First-principles data

Crystal	Symmetry	Case	Functional	Remark	Highest phonon wavenumber at q = 0 (without LO–TO splitting) [cm-1]	experiment
CoPtAl2	Pmc2_1	-	PET-OMat-S (machine-learned potential)	without LO-TO splitting	349	-
La2Pd2ZnSn	Pc	-	PET-OMAD-S (machine-learned potential)	without LO-TO splitting	194	-
BP (boron monophosphide)	P6_3mc	at 10 GPa	DFT-LDA	without LO-TO splitting	857	BP (zinc blende, F-43m) at ambient pressure: highest zone-centre phonon 794 cm⁻¹ (300 K, Raman scattering)
Ag2SiO3 (silver metasilicate)	P2_1/m	in the Ag2CO3 lattice	r2SCAN meta-GGA	without LO-TO splitting	1165	-
NaNO3 (nitrate of soda)	R32	[1-100]–[0001] shear strain: +4.5%	GGA-PBE	without LO-TO splitting	1342	NaNO3 (R-3c): highest zone-centre phonon 1384 cm⁻¹ (powder, film, micro-Raman)
PbSb2O6-type strontium metaantimonate	P-31m	-1.2% equibiaxial strain in (0001)	GGA-PBE	without LO-TO splitting	638	-
Sb2SSeTe	-	free-standing 2D crystal, +3% in-plane biaxial strain	GGA-PBE	without LO-TO splitting	214	-
cubic cadmium(II) telluride	-	-	DFT-LDA	without LO-TO splitting	151	highest zone-centre phonon 141 cm⁻¹ (Raman scattering)
rock-salt cadmium monoxide	-	at 6 GPa	PET-OMat-S (machine-learned potential)	without LO-TO splitting	267	CdO (rocksalt, Fm-3m) at ambient pressure: highest zone-centre phonon 262 cm⁻¹ (infrared measurements)
InSnTe2	P4/mmm	-0.5% equibiaxial strain in (001)	DFT-LDA	without LO-TO splitting	104	-
ordered In0.5Ga0.5Se	-	free-standing 2D crystal, +4.8% in-plane biaxial strain	WC	without LO-TO splitting	251	-
WMo	Cmmm	+0.8% biaxial strain in the (100) plane	EAM (force field)	without LO-TO splitting	261	-
WC-type niobium(III) nitride	P-6m2	[1-100]–[11-20] shear strain: +2.4%	GGA-PBEsol	without LO-TO splitting	547	-
CrZrN2	P4/mmm	-	GGA-PBE	without LO-TO splitting	541	-
YGaAlN3	P3m1	-	PET-MAD-S 1.6+D3(BJ) (machine-learned potential)	without LO-TO splitting	716	-
damiaoite (PtIn2)	-	at 4 GPa	GGA-PBEsol	without LO-TO splitting	152	-
orthorhombic zinc monoantimonide	-	uniaxial strain ∥ [100]: +1%	GGA-PBEsol	without LO-TO splitting	202	unstrained ZnSb (orthorhombic, Pbca): highest zone-centre phonon 195 cm⁻¹ (single crystal, infrared reflectivity)
SrBr2	P42/mnm	on the lattice of CaBr2	AM05	without LO-TO splitting	192	-
YTlO3	R32	in the YInO3 lattice	r2SCAN meta-GGA	without LO-TO splitting	610	-
Ni3Al	Pm-3m	on the lattice of Ni3Sb	PET-OMat-S (machine-learned potential)	without LO-TO splitting	244	-
ordered Sr0.5Ca0.5SnO3	P4/mmm	-	r2SCAN meta-GGA	without LO-TO splitting	809	-
CsLi3O2	P-3m1	-	GGA-PBE	without LO-TO splitting	858	-
YSc4InN6	Cm	+2.4% shear strain between [010] and [001]	GGA-PBEsol	without LO-TO splitting	639	-
In4Se3S	P3m1	-	r²SCAN+rVV10	without LO-TO splitting	267	-
Cu2NI	I-4m2	-	PET-MAD-S 1.6 (machine-learned potential)	without LO-TO splitting	716	-
zinc-blende ZnS	-	+0.75% equibiaxial strain in (110)	GGA-PBEsol	without LO-TO splitting	277	unstrained ZnS (F-43m): highest zone-centre phonon 277 cm⁻¹ (Raman scattering at room temperature)
ordered YTa0.5Nb0.5O4	C2	uniaxially strained by +1.5% along [001], zero transverse strain	MACE-MPA-0 (machine-learned potential)	without LO-TO splitting	768	-
CuPt-ordered InP0.5As0.5	R3m	uniaxial strain ∥ [0001]: -0.5%	DFT-LDA	without LO-TO splitting	313	-
Y2Fe5Ni5	Amm2	-	MACE-MPA-0 (machine-learned potential)	without LO-TO splitting	288	-
B6P (boron subphosphide)	R-3m	at 4.5 GPa	GGA-PBE	without LO-TO splitting	1071	-
Zn2NBr	-	sheet	DFT-LDA	without LO-TO splitting	643	-
GaS (gallium monosulfide)	P6_3mc	in the GaSe lattice	PBE+D3(BJ)	without LO-TO splitting	323	unstrained GaS (layered hexagonal, P63/mmc): highest zone-centre phonon 359 cm⁻¹ (Raman spectroscopy)